1. orthorhombic Tl2OsCl3Br3 (space group Fmm2), under biaxial strain of +1.2% in the (001) plane: GGA-PBEsol density of states within about 0.2 eV of the Fermi level 0.498 states/eV per atom, spin polarisation near the Fermi level -95.07 %, largest spin moment on one atom 1.249 μB, energy relative to the unstrained cell 0.451 meV/atom, mean in-plane stress, positive in tension 0.292 GPa
2. L10 FePt, under biaxial strain of -0.8% in the (001) plane: WC density of states within about 0.2 eV of the Fermi level 0.624 states/eV per atom, mean Fermi velocity 5.188 10⁵ m/s, spin polarisation near the Fermi level -33.93 %, largest spin moment on one atom 2.804 μB, energy relative to the unstrained cell 1.982 meV/atom, mean in-plane stress, positive in tension -3.033 GPa [experimental value: FePt (P4/mmm): ordered moment 2.8 μB (for Fe, by neutron diffraction, on a bulk sample)]
3. orthorhombic PtNiSi2 (space group Pmn21): r²SCAN density of states within about 0.2 eV of the Fermi level 0.256 states/eV per atom
4. HfNiGeSi (space group Pm): optB88-vdW density of states within about 0.2 eV of the Fermi level 0.517 states/eV per atom
5. monoclinic HfPtSe2Te2 (space group P2/m), at 6 gigapascals: GGA-PBEsol density of states within about 0.2 eV of the Fermi level 0.327 states/eV per atom
6. cubic PtSi (space group P213), cell parameters taken from CoSi: GGA-PBEsol (remark: doubtful) density of states within about 0.2 eV of the Fermi level 0.235 states/eV per atom
7. VIrSi2 (space group Pmc21): rev-vdW-DF2 density of states within about 0.2 eV of the Fermi level 0.490 states/eV per atom
8. PbZrS3 (space group R3m): DFT-LDA (remark: doubtful) density of states within about 0.2 eV of the Fermi level 0.149 states/eV per atom